## TaWSi4(010) surface (Cmmm), 4.0 Å thick
PW91 results
work function φ: 4.46 eV

## TiHfCN(11-20) surface (R3m), 7.8 Å thick
GGA-PBE results
work function φ: 2.96 eV

## Ba3Al2Si2(010) surface (Immm), 10.0 Å thick
GGA-PBEsol results
work function φ: 2.70 eV

## B33 ZrNi(001) surface, 4.0 Å thick
r²SCAN results
work function φ: 3.96 eV

## Ni4As3Bi(100) surface (Imm2), 7.3 Å thick
r²SCAN results
work function φ: 4.84 eV

## ReCoB, thin (100)-oriented layer, approx. thickness 8 Å, Pt instead of the outermost Co
GGA-PBEsol results
work function φ: 5.54 eV

## Co3ZnSi5(11-20) surface (P3m1), 5.7 Å thick
GGA-PBE results
work function φ: 4.74 eV

## fully lithiated graphite (LiC6), (10-10)-oriented surface, 3.7 Å thick
GGA-PBEsol results
work function φ: 6.23 eV

## ZnPb(110) surface (Pm-3m), 12.9 Å thick
WC results
work function φ: 3.72 eV

## C16 Zr2Ni(101) surface (I4/mcm), 6.1 Å thick
r²SCAN results
work function φ: 3.56 eV

## graphite (C) (P6_3/mmc), ultrathin sheet, 3-layer stack
rVV10 results
remark: doubtful
work function φ: 4.33 eV
measured: C (graphene, P63/mmc): work function 4.5 eV (monolayer, UPS)

## IrPtO4(100) surface (P-42_1m), 6.9 Å thick
GGA-PBE results
work function φ: 6.64 eV

## LaFeSi, (100) film, about 8 Å thick (on the ordered crystal's own axes), with Y for the outermost La
GGA-PBEsol results
work function φ: 3.33 eV

## L12 Pd3Fe(111) surface, 11.2 Å thick
GGA-PBE results
work function φ: 4.94 eV

## GeSb2Te4(10-11) surface (R-3m), 11.0 Å thick
GGA-PBEsol results
work function φ: 4.37 eV

## Ti2CN(10-10) surface (R-3m), 5.2 Å thick
r²SCAN results
work function φ: 4.02 eV